- chalcopyrite ZnGeAs2: r2SCAN-L calculated bandgap 0.32 eV; vs measured: band gap = 1.15 eV (chalcopyrite, at Γ)
- antifluorite Na2O: vdW-DF2 calculated bandgap 1.95 eV
- α-V2O5 [Pmmn]: optB86b-vdW calculated bandgap 1.75 eV; vs measured: optical gap = 2.35 eV (layered bulk V2O5, optical measurement from earlier literature)
- alpha-Dy2S3: LDA (remark: 4f levels left out) calculated bandgap 0.40 eV; vs measured: band gap = 1.77 eV (orthorhombic)
- SrIn2O4 [Pnma], on the r2SCAN structure: evGW0 calculated bandgap 4.04 eV; vs measured: band gap = 3.6 eV (tunnel structure)
- Tm2S3 [Ia-3], on the r2SCAN structure: G₀W₀@PBE (remark: 4f levels left out) calculated bandgap 3.62 eV; vs measured: Tm2S3 (cubic): band gap = 2.43 eV
- rock-salt LiF: r2SCANh calculated bandgap 11.51 eV; vs measured: band gap = 14.2 eV
- InAlP2 [I-42d]: rev-vdW-DF2 calculated bandgap 1.69 eV; vs measured: Al0.5In0.5P (alloy, F-43m): smallest direct gap = 2.61 eV (film, 6e+17 carriers per cm³, p-type cladding layer in laser structure, photoreflectance)
- BiTeI [P3m1], on the r2SCAN+rVV10 structure: PBE0 calculated bandgap 2.26 eV; vs measured: optical gap = 0.39 eV (295 K, absorption)
- Cd4As2I3 [Pa-3]: PBE+D3 calculated bandgap 1.37 eV
- scheelite-type SrMoO4 [I41/a], on the r2SCAN structure: B3LYP calculated bandgap 5.56 eV
- tetragonal AgInS2, on the r2SCAN structure: PBEsol with ACBN0's U's calculated bandgap 1.12 eV; vs measured: band gap = 1.9 eV (chalcopyrite)